The (11-20) surface of AlCu (P-6m2) (12.4 Å film) was studied in vdW-DF-cx, where its electron work function equals 4.0 eV.
The (110) surface of MnPdNiAl (P4mm) (8.3 Å film) was studied in WC, where its electron work function equals 4.5 eV.
A (001) slab of B33 ZrNi (10.2 Å film) was studied in r2SCAN meta-GGA, where its electron work function equals 3.9 eV.
Within DFT (PBE), the (100) surface of TiNbSi2 (Immm) (5.4 Å film) is found to have an electron work function of 4.1 eV.
Within r2SCAN meta-GGA, the (111) surface of L12 Ni3Fe (Pm-3m) (8.1 Å film) is found to have an electron work function of 5.1 eV.
A (100) slab of monoclinic CoGe (5.7 Å film) was studied in DFT (PBEsol), where its electron work function equals 4.5 eV.
A (110) slab of TiCrN2 (P4/mmm, No. 123) (6.2 Å film) was studied in DFT (PBE), where its electron work function equals 3.3 eV.
Within DFT-LDA, As substituting for S (As_S) in a sheet of GaS (under +1.2% of biaxial strain in its plane, 25% As) (remark: doubtful) is found to have an electron work function of 5.5 eV.
Within WC, a (110) slab of MnZn (Pm-3m, No. 221) (8.3 Å film) is found to have an electron work function of 4.7 eV.
A (10-11) slab of PdIr (R-3m, No. 166) (9.4 Å film) was studied in r2SCAN+SOC, where its electron work function equals 5.1 eV.
Within r2SCAN+rVV10, In substituting for Mo (In_Mo) in a sheet of WMoTe4 (1 in 6) (remark: doubtful) is found to have an electron work function of 4.8 eV.
Within DFT (PBE), the (001) surface of PtSn4 (Ccce) (9.8 Å film) is found to have an electron work function of 4.3 eV. Experiment gives PtSn4 (orthorhombic PtSn4, Ccce) a work function of 4.7 eV (film, (010) face, photoemission secondary electron cut-off).
A sheet of NbSnPtSe5S was studied in optB88-vdW, where its electron work function equals 5.5 eV.
Within rVV10, a (010) slab of Na2PtO2 (Immm, No. 71) (7.0 Å film) is found to have an electron work function of 3.3 eV.
A (11-20) slab of CoNi (R-3m, No. 166) (6.1 Å film) was studied in DFT-LDA, where its electron work function equals 4.6 eV.
Within DFT (PBE), a (0001)-oriented slab of Ti (about 9 Å thick, with Ta for the outermost Ti) is found to have an electron work function of 4.9 eV.
A (100) slab of HfZrSiGe (Pmn21, No. 31) (7.6 Å film) was studied in DFT (PBEsol), where its electron work function equals 3.6 eV.
Within DFT (PBEsol), the (11-20) surface of ZrTiN2 (P-6m2) (4.6 Å film) is found to have an electron work function of 3.5 eV.
Within DFT (PBE), the (001) surface of HfTiN2 (Pmmn) (12.5 Å film) is found to have an electron work function of 3.6 eV.
Within DFT (PBEsol), a (0001)-oriented slab of CrSn2 (about 10 Å thick) is found to have an electron work function of 4.2 eV.
A (110) slab of B2 ScRu (Pm-3m, No. 221) (13.6 Å film) was studied in DFT (PBE), where its electron work function equals 4.1 eV.
Within r2SCAN meta-GGA, a (11-20) slab of Al2Cu (P-3m1, No. 164) (7.1 Å film) is found to have an electron work function of 4.3 eV.
Within DFT (PBEsol), a (11-20) slab of CoCu (P-6m2, No. 187) (4.9 Å film) is found to have an electron work function of 4.6 eV.
The (10-10) surface of La2Pd4CdPb (P-3m1) (4.0 Å film) was studied in revPBE, where its electron work function equals 3.0 eV.